DFT results

Q: What does AM05 give for Ti2MoGa2 in C2/m?
A: The calculated band-gap energy is 0.00 eV.

Q: What does DFT (LDA) give for PbSi3CGe3 in Pmm2 (remark: without LO-TO splitting)?
A: The maximum zone-center phonon frequency (no LO-TO splitting) is 755 1/cm.

Task: estimate the hybrid DFT (HSE06) result for Cd3Se2Te in P3m1 (-1.5% biaxial strain in the (0001) plane).
Answer: strain along the (0001) plane normal 1.236 %

Measurements on unstrained AgC2N3 (Pnma) find a volume of 14.53 Å³/atom (diffraction).
Q: What does DFT (PBEsol) give for AgC2N3 in Pnma (-1% biaxial strain in the (001) plane)?
A: The cell volume per atom is 15.2 Å^3/atom.

Task: estimate the DFT (PBEsol) result for Zn2SeTe in Pmmn.
Answer: bulk modulus B0 71 GPa

Task: estimate the r2SCAN-L result for Pd2Au2Zn in I4/mmm.
Answer: cell volume per atom 15.9 Å^3/atom

Experiment gives K2SO4 (Pnma) a volume of 15.50 Å³/atom (diffraction).
Q: What does DFT (r2SCAN) give for K2SO4 in I4/mmm?
A: The cell volume per atom is 12.6 Å^3/atom.

Q: What does r2SCAN+D3(BJ) give for Al4Se3S3 in Cm (-1% uniaxial strain along [001])?
A: The cell volume per atom is 21.0 Å^3/atom.

Q: What does DFT (PBEsol) give for Cs2SeN2 in R-3m (remark: doubtful)?
A: The static dielectric constant is 11.5.

Q: What does DFT (r2SCAN) give for TiSiC2 in P-4m2 (+2% uniaxial strain along [001])?
A: The ΔE vs. the undeformed cell is 3.447 meV atom⁻¹ and the uniaxial normal stress (compression negative) is 4.869 GPa.

Q: What does DFT (LDA) give for MgZnO2 in P-4m2?
A: The cell volume per atom is 11.3 Å^3/atom.

Task: estimate the rSCAN result for VFe2Al in Fm-3m (remark: doubtful: it includes the strain energy of another functional's geometry).
Answer: enthalpy of formation -0.26 eV/atom

Q: What does DFT (r2SCAN) give for LuMo5 in P4/mmm (-0.5% uniaxial strain along [100]) (remark: without LO-TO splitting)?
A: The maximum zone-center phonon frequency (no LO-TO splitting) is 265 1/cm.

Q: What does M06-SX give for NaAgPtF6 in P312?
A: The calculated lowest direct band-gap energy E_dir is 4.542 eV.

Q: What does r2SCAN+SOC give for Mg2Y2Au2AgZn in P-4m2 (on the lattice of Mg2Sc2Au2AgZn)?
A: The electronic DOS in a window of about ±0.2 eV centered on the Fermi energy is 0.485 states/eV per atom.

Task: estimate the PET-MAD-S 1.6 (machine-learned potential) result for ThSiSe in I4/mmm (+4.5% shear strain between [110] and [001]).
Answer: lowest zone-center optical phonon frequency (negative if imaginary) -89.05 1/cm